linnaeite (Co3S4): theory against experiment

Volume. Measurements give 14.84 Å³/atom (diffraction) and 14.91 Å³/atom (diffraction). Calculations give 15.57 Å³/atom with DFT-HSE06, 13.42 Å³/atom with DFT (LDA), 15.79 Å³/atom with PBE+U, 15.05 Å³/atom with DFT-r2SCAN, 15.57 Å³/atom with PBE0, 14.34 Å³/atom with SevenNet-l3i5 (machine-learned potential), 14.31 Å³/atom with DFT-PBE, 13.67 Å³/atom with DFT-PBEsol, 15.41 Å³/atom with MS2, 14.95 Å³/atom with rVV10, 14.3 Å³/atom with PET-OMat-S (machine-learned potential), 14.09 Å³/atom with vdW-DF3-opt2, 16.3 Å³/atom with B3LYP and 14.3 Å³/atom with PET-OMat (a learned potential that was trained on PBE), at its own relaxed structure and not DFT's.

Lattice constant a. Measurements give 9.401 Å (linnaeite, spinel type, 298 K, X-ray diffraction) and 9.435 Å (D7_2). Calculations give 9.194 Å with vdW-DF-cx, 9.553 Å with PBE0, 9.068 Å with DFT (LDA), 9.406 Å with r2SCAN+D4, 9.391 Å with r2SCAN+D3, 9.34 Å with optB88-vdW, 9.461 Å with BEEF-vdW, 9.734 Å with vdW-DF2, 9.255 Å with DFT-r2SCAN, 9.148 Å with DFT-PBEsol, 9.321 Å with revTPSS, 9.289 Å with DFT-PBE, 9.425 Å with rVV10 and 9.554 Å with DFT-HSE06.

Density. In the lab it is 4.88 g/cm³ (linnaeite, calculated from X-ray cell) and 4.87 g/cm³ (spinel, X-ray density). Calculations give 4.81 g/cm³ with DFT-r2SCAN, 5.293 g/cm³ with DFT-PBEsol, 4.78 g/cm³ with BEEF-vdW, 5.055 g/cm³ with DFT-PBE and 4.86 g/cm³ with r2SCAN+rVV10.

Formation energy. Measurements give -358.99 kJ/mol, or -0.53152 eV/atom (formation enthalpy, 298 K). Calculations give -0.555 eV/atom with vdW-DF3-opt2, -0.43 eV/atom with PET-OMat (a learned potential that was trained on PBE), at its own relaxed structure and not DFT's, -0.537 eV/atom with optB88-vdW, -0.385 eV/atom with BEEF-vdW, -0.602 eV/atom with MS2, -0.54 eV/atom with rev-vdW-DF2, -0.635 eV/atom with PBE0, -0.455 eV/atom with SevenNet-0 (machine-learned potential), -0.57 eV/atom with DFT-PBEsol, -0.625 eV/atom with DFT-HSE06, -0.541 eV/atom with DFT-r2SCAN, -0.532 eV/atom with optB86b-vdW, -0.442 eV/atom with DFT-PBE and -0.715 eV/atom with DFT (LDA).